Simulation summary

* ordered WS0.5Se1.5 (space group P2/m), 2D sheet, 1 monolayer: HSE06@PBE (remark: doubtful) ionization energy 5.22 eV
* Ir3Nb, thin film exposing the (111) face, t ≈ 9 Å, outermost Ir atoms replaced with Co: PBEsol calculated band gap 0.00 eV
* AlTi3C2 (space group P63/mmc): PBE lattice constant a 3.079 Å, lattice constant c 18.66 Å; vs experiment: a = 3.079, c = 18.589 Å (polycrystal, Rietveld refinement)
* ordered Hf0.5Zr0.5O2 (space group P-4m2), point defect Ti_Zr, 1-in-4 replacement: SevenNet-0 (machine-learned potential) substitution energy 0.99 eV
* Au, thin film exposing the (001) face, roughly 12 angstroms thick: PBE work function 4.90 eV
* CrTaC2 (space group P-6m2), (11-20) face, 5.4 Å slab: PBE (remark: doubtful) surface energy 1.92 J/m2
* anatase TiO2 (space group I41/amd), (110) surface, 4.0 Å film: Buckingham (force field) surface energy 2.25 J/m2; vs experiment: TiO2 (anatase, I41/amd): mean surface energy = 0.7 J/m²
* ordered Sn0.5Ge0.5Se2 (space group C2/m), 2D sheet, 1 monolayer: r2SCAN+rVV10 ionization energy 6.05 eV
* SnSi5Ge5C (space group Pm), point defect Cu_i^0, vs. pure elements, 24 atoms/cell: PBE (remark: doubtful: it includes the strain energy of another functional's geometry) formation energy 0.46 eV
* Rh2O3 (space group R-3c), (0001) face, 18.7 Å slab: PBE ionization energy 4.95 eV
* MoRe3O12 (space group P4/mmm), point defect Vac_O^0 (site 4 of 4), vs. pure elements, 32 atoms/cell: r2SCAN+rVV10 (remark: doubtful: it includes the strain energy of another functional's geometry) formation energy 3.82 eV
* B2NP (space group P3m1), (11-20) face, 10.1 Å slab: PET-OMat-S (machine-learned potential) surface energy -0.14 J/m2
* MoWCSi (space group P31m): SevenNet-0 (machine-learned potential) shear modulus (Hill average) 67.27 GPa, Young's modulus (Hill average) 184.9 GPa, highest zone-centre vibration of the computed cell 651.5 cm⁻¹, energy of mixing from Mo2CSi and W2CSi in the P-6m2 structure -21.90 meV/atom
* InGaYN3 (space group Cc): PBE shear modulus (Hill average) 47.66 GPa, Young's modulus (Hill average) 127.4 GPa, highest zone-centre vibration of the computed cell 608.2 cm⁻¹
* Al4CdZnO8 (space group F-43m): PBEsol mean electron effective mass 0.32 m_e
* rock salt LiCl, (110) face, 3.6 Å slab: r2SCAN mean distance to the nearest neighbour 2.293 Å, distance between the film's outermost nuclei 1.935 Å, shortest distance between two atoms 2.293 Å
* NiPt2Fe (space group C2/m): PBE density of states within about 0.4 eV of the Fermi level 0.933 states/eV per atom, spin polarisation near the Fermi level -47.78 %, largest spin moment on one atom 3.176 μB
* AlInAsSb (space group P3m1): LAK density of states within about 0.4 eV of the Fermi level 0.025 states/eV per atom
* Al2Ga (space group C2/m), (100) face, 14.0 Å slab: PBEsol work function 4.18 eV
* 1T-SnSe2: PBE+rVV10L calculated smallest direct gap 0.792 eV; vs experiment: smallest direct gap = 1.62 eV (CdI2 type (C6), direct transition, optical absorption)
* HfGeO4 (space group Cmmm): PBE calculated band gap 1.54 eV
* Rh (space group Fm-3m), (001) surface, 11.5 Å film: PBE surface energy 2.36 J/m2
* ordered Hf0.6Zr0.4S2 (space group C2/m), 2D sheet, 1 monolayer: PBE+D3(BJ) cleavage energy 0.40 J/m2
* NiSiAs (space group F-43m): LAK density of states within about 0.4 eV of the Fermi level 0.503 states/eV per atom